With GGA-PBEsol, we obtain for intermetallic LaPdCu4 (space group R3m) an average volume per atom of 16 Å^3/atom.
With r²SCAN, we obtain for GeSc2S2Te2 (space group Cm) (at 4 GPa) a computed band gap E_g of 0.3 eV.
With GGA-PBEsol, we obtain for the titanium tantalum germanide TiTaGe2 (space group Pmm2) a D(E) averaged from about 0.2 eV below to about 0.2 eV above E_F of 0.451 states/eV per atom and a mean Fermi velocity ⟨v_F⟩ of 5.715 10⁵ m/s.
Calculations on the strontium vanadium iron oxide Sr4V2Fe7O17 (space group C2) with r²SCAN yield a maximum site-projected spin moment of 4.050 μ_B.
With PBE0@PBE, we obtain for a 2D sheet of indium monosulfide (+1.5% biaxial strain in its plane) an ionization potential of 7.2 eV.
In experiments on PbSe (Fm-3m), the density is 8.274 g/cm³ (NaCl type, 300 K) and a = 6.125 Å (cubic). With GGA-PBEsol, we obtain for rock-salt PbSe (space group Fm-3m) a ρ_calc of 8.358 g/cm^3, an average nearest-neighbor distance ⟨d_NN⟩ of 3.052 angstrom, an a of 6.104 angstrom and a mean bond length between the Pb site and its 6 nearest neighbours of 3.052 angstrom.
Calculations on W6ZnSiSe6 (space group P-6) with r²SCAN yield a computed band gap E_g of 0.0 eV.
Calculations on RuNiSi2 (space group P4/mmm) with SevenNet-l3i5 (machine-learned potential) yield a Voigt–Reuss–Hill shear modulus of 51.42 GPa, an E_VRH of 144.3 GPa, an elastic stiffness constant C11 of 306.5 GPa, an elastic stiffness constant C12 of 230.8 GPa, an elastic stiffness constant C13 of 217.9 GPa and an elastic stiffness constant C33 of 301.5 GPa.
Calculations on rock-salt NdSe (space group Fm-3m) with MACE-MPA-0 (machine-learned potential) yield a B_0 of 68 GPa.
Calculations on Si5GeN8 (space group Pm) with PET-MAD-S 1.6 (machine-learned potential) yield an E_form of -1.1 eV/atom.
As measured, unstrained ScCuO2 (phase not stated) has an optical gap of 3.3 eV. Calculations on 2H-ScCuO2 (-1.6% biaxial strain in the (0001) plane) with GLLB-SC yield a computed band gap E_g of 4.2 eV.
With EAM (force field), we obtain for intermetallic NiAl5 (space group P4/mmm) a B_0 of 81 GPa.
Calculations on Ba2FeTaO6 (space group P4/mmm) (-1.5% uniaxial strain along [110]) with CHGNet 0.3.0 (machine-learned potential) (remark: not the ground state) yield an average volume per atom of 14 Å^3/atom.
With PW91, we obtain for intermetallic Co4NiAl5 (space group P4/m) (-2.4% biaxial strain in the (001) plane) a D(E) averaged from about 0.2 eV below to about 0.2 eV above E_F of 0.531 states/eV per atom, an electron spin polarization in an energy window around E_F of 20.00 % and a maximum site-projected spin moment of 0.234 μ_B.
Calculations on HgZn4Te5 (space group I-4) with r²SCAN yield a m_e* of 0.09 m0.
Experimentally, MnN (theta-MnN, tetragonally distorted NaCl type, I4/mmm) has an ordered moment of 3.3 μB (for Mn, 300 K, neutron powder diffraction). With r²SCAN, we obtain for wurtzite manganese mononitride a D(E) averaged from about 0.2 eV below to about 0.2 eV above E_F of 0.504 states/eV per atom, a mean Fermi velocity ⟨v_F⟩ of 4.052 10⁵ m/s, an electron spin polarization in an energy window around E_F of 7.40 % and a maximum site-projected spin moment of 2.223 μ_B.
With GGA-PBEsol, we obtain for the indium gallium arsenide InGa2As3 (space group I-4m2) (+1.2% biaxial strain in the (001) plane) an a of 4.149 angstrom, a cell length c of 17.27 angstrom, a ρ_calc of 5.352 g/cm^3, an average nearest-neighbor distance ⟨d_NN⟩ of 2.503 angstrom, a smallest first-neighbour distance of gallium of 2.479 angstrom and a maximum first-shell Ga–neighbour separation r_max of 2.486 angstrom.
Calculations on In2TeSe (space group R3m) with r2SCAN+D3(BJ) yield a computed band gap E_g of 0.6 eV.
With GGA-PBE, we obtain for antifluorite sodium sulphide (space group Fm-3m) (+0.5% biaxial strain in the (001) plane) a lowest Γ-point phonon frequency excluding acoustic modes (imaginary reported as negative) of 179.7 cm-1, an average ε_∞ of 3.487, a mean long-wavelength refractive index of 1.867 and a refractive index difference n_e − n_o of 0.000.
With GGA-PBEsol, we obtain for the bismuth scandium indium nitride BiSc2InN4 (space group P4/mmm) (on the lattice of YSc2InN4) a B_0 of 208 GPa.
Experimentally, MgZnO2 (alloy, P63mc) has a band gap of 4.5 eV (film). With GW (G₀W₀@PBE), we obtain for MgZnO2 (space group P3m1) a computed band gap E_g of 3.4 eV.
With GGA-PBEsol, we obtain for InGa2As2Sb (space group P3m1) (-2.4% uniaxial strain along [1-100]) a mean ε_trans of 0.736 %.
As measured, NbO2 (I41/a) has a volume of 11.69 Å³/atom (diffraction). With MACE-MPA-0 (machine-learned potential), we obtain for rutile niobium dioxide an average volume per atom of 12 Å^3/atom.
Calculations on a 2D sheet of cadmium lead oxide CdPbO2 (-2% biaxial strain in its plane) with PBE+D3 yield a computed direct gap E_g,dir of 2.634 eV.